DFT results

- rhombohedral Na₂O₃Sn₂ in R3̄m: DFT-LDA volume 17 Å³/atom
- cubic AlAs₄B₃ in P4̄3m: DFT-LDA (remark: without LO-TO splitting) highest zone-center phonon 649 cm-1
- W3MoSe4Te4 in Pmm2, -1% uniaxial strain along [001]: GLLB-SC calculated band gap 1.1 eV
- Ta2Nb4CN2 in C2, -0.5% uniaxial strain along [001]: SCAN density of states within about 0.2 eV of the Fermi level 0.305 states/eV per atom
- CeB6 in Pm-3m: r2SCAN meta-GGA (remark: doubtful) density of states within about 0.2 eV of the Fermi level 0.733 states/eV per atom, spin polarisation near the Fermi level 76.89 %
- rhombohedral gallium phosphide in R3̄m, at 12 GPa: DFT-LDA (remark: without LO-TO splitting) highest zone-center phonon 526 cm-1 [measured: GaP (F-43m) at ambient pressure: highest zone-centre phonon = 366 cm⁻¹ (300 K, infrared reflectivity)]
- orthorhombic FeRu in Cmmm, at 8 GPa: DFT (PBE) lattice constant a 2.819 Å, lattice constant b 4.318 Å, lattice constant c 4.187 Å, density 10.22 g/cm³, mean distance to the nearest neighbour 2.524 Å, shortest distance from Fe to its first shell of neighbours 2.524 Å
- trigonal Al₃N₈Sc₅ in P3m1: PET-MAD-S 1.6 (machine-learned potential) elastic Debye temperature 685.1 K